First-principles data

Task: estimate the HSE06+D3 result for C$_{8}$H$_{6}$Br$_{4}$ (No. 2) (pressurized to 8 GPa).
Answer: length of lattice vector a 3.770 Å, unit-cell parameter b 6.765 Å, lattice parameter c 8.060 Å, density 3.514 g/cc, mean NN distance 1.329 Å and shortest C–neighbor distance in the first coordination shell 1.077 Å
In the lab, C8H6Br4 (P-1) shows a = 4.354, b = 7.367, c = 8.714 Å (single crystal, 100 K, single-crystal X-ray diffraction, on the paper's own axes).

Q: What does DFT (PBEsol) give for Cs2Rb2TeSe (Imma)?
A: The length of lattice vector a is 8.377 Å, the unit-cell parameter b is 8.387 Å, the lattice parameter c is 16.69 Å, the density is 3.644 g/cc and the mean NN distance is 3.562 Å.

Task: estimate the DFT (r2SCAN) result for SnCu$_{2}$Zr (No. 194).
Answer: length of lattice vector a 4.297 Å, lattice parameter c 8.437 Å, density 8.298 g/cc, mean NN distance 2.591 Å, shortest Cu–neighbor distance in the first coordination shell 2.482 Å and maximum first-shell Cu–neighbour separation r$_{max}$ 3.028 Å

Q: What does DFT (r2SCAN) give for Ge$_{7}$Se$_{6}$Te (No. 12) (pressurized to 3 GPa)?
A: The length of lattice vector a is 17.22 Å, the unit-cell parameter b is 3.954 Å, the lattice parameter c is 9.662 Å, the density is 6.044 g/cc, the mean NN distance is 2.757 Å and the shortest Se–neighbor distance in the first coordination shell is 2.734 Å.

Task: estimate the hybrid DFT (HSE06) result for Zn$_{5}$HgS$_{5}$Se (No. 156) (-1.6% uniaxial deformation along [0001]).
Answer: length of lattice vector a 3.933 Å, lattice parameter c 19.06 Å, density 4.987 g/cc, mean NN distance 2.365 Å, shortest Se–neighbor distance in the first coordination shell 2.431 Å and maximum first-shell Se–neighbour separation r$_{max}$ 2.452 Å

Q: What does DFT (r2SCAN) give for CdAu$_{3}$ (No. 139) (+2% uniaxial deformation along [110])?
A: The length of lattice vector a is 4.199 Å, the lattice parameter c is 8.240 Å, the density is 16.08 g/cc, the mean NN distance is 2.936 Å, the shortest Cd–neighbor distance in the first coordination shell is 2.936 Å and the maximum first-shell Cd–neighbour separation r$_{max}$ is 3.002 Å.

Task: estimate the DFT (r2SCAN) result for Zr$_{6}$N (No. 162) (+0.5% uniaxial deformation along [11$\bar{2}$0]).
Answer: length of lattice vector a 5.685 Å, lattice parameter c 5.175 Å, density 6.414 g/cc, mean NN distance 2.258 Å, shortest Zr–neighbor distance in the first coordination shell 2.256 Å and maximum first-shell Zr–neighbour separation r$_{max}$ 2.263 Å

Task: estimate the DFT (PBEsol) result for URuGa5 intermetallic (P4/mmm) (uniaxial [001] strain of +0.8%).
Answer: length of lattice vector a 4.276 Å, lattice parameter c 6.726 Å, density 9.286 g/cc, mean NN distance 2.643 Å, shortest U–neighbor distance in the first coordination shell 2.944 Å and maximum first-shell U–neighbour separation r$_{max}$ 3.363 Å
Experimentally, unstrained URuGa5 (HoGa5Co type, P4/mmm) has c = 6.8 Å.